DFT results

crystal; space group; system; method; remark; result; expt.
W2Nb2O11; R-3m; -; MACE-MPA-0+D3(BJ) (machine-learned potential); without LO-TO splitting; highest optical phonon frequency at Γ 977 cm^-1; -
Sr3AsBr3; Pm-3m; -; HISS; -; "calculated Eg^dir 2.550 eV; direction-averaged hole mass mh (harmonic mean) 0.420 m₀; Voigt–Reuss–Hill shear modulus 20.77 GPa; Hill Young's modulus EH 51.31 GPa; elastic constant C11 77.76 GPa; elastic constant C12 9.50 GPa"; -
PdTa2; Fmmm; -; PBEsol; -; compression modulus 219 GPa; -
ordered Hf0.5Zr2Ti0.5Sn; C2/m; -; r2SCAN; -; "average distance from Zr to its 12 nearest neighbors 3.120 Å; average distance from Hf to its 12 nearest neighbors 3.120 Å"; -
InKO2; R3m; -; HSEsol; -; volume 14.2 Å3/atom; -
SnPd5Y; P4/mmm; -; PET-OMAD-S (machine-learned potential); -; heat of formation -0.69 eV atom⁻¹; -
NiSe2; P-3m1; -; LDA; -; "electronic density of states near the Fermi level (within about 0.2 eV) 0.490 states/eV per atom; mean Fermi speed 4.998 10⁵ m/s"; -
CoTi2; I4/mmm; at 4 GPa; OFR2; -; calculated E_gap 0.00 eV; CoTi2 (Fd-3m) at ambient pressure: band gap 0 eV (a metal, no gap)
Au2SbAsS4; P1; -; r2SCAN; -; "direction-averaged hole mass mh (harmonic mean) 0.522 m₀; Voigt–Reuss–Hill shear modulus 10.00 GPa; Hill Young's modulus EH 25.99 GPa; largest normal-mode wavenumber at the simulation cell's Brillouin-zone center 412.5 cm^-1; VRH Poisson's ratio 0.300; longitudinal wave velocity of the polycrystalline aggregate 2.487 km s⁻¹"; -
MgScHf2N; P4/mmm; -; optB88-vdW; -; volume 17.8 Å3/atom; -
SrPtSeO6; P312; on the lattice of SrPtWO6; PBE0; -; calculated E_gap 4.25 eV; -
V2CuLiMg2O8; Amm2; -; LDA; -; conduction-band effective mass 3.57 m₀; -
Mg6Se2TeS3; P1; -; PBEsol+D3(BJ); doubtful; direction-averaged hole mass mh (harmonic mean) 0.671 m₀; -
CuCaN; P4_2/mmc; -; PBEsol; without LO-TO splitting; highest optical phonon frequency at Γ 746 cm^-1; -
GaYH6; R-3m; -; PBEsol; -; volume 8.3 Å3/atom; -
Pd2La2GeAs; P-6m2; -; PET-OMAD-S (machine-learned potential); -; lowest ω_opt(Γ) (< 0 if imaginary) -43.26 cm^-1; -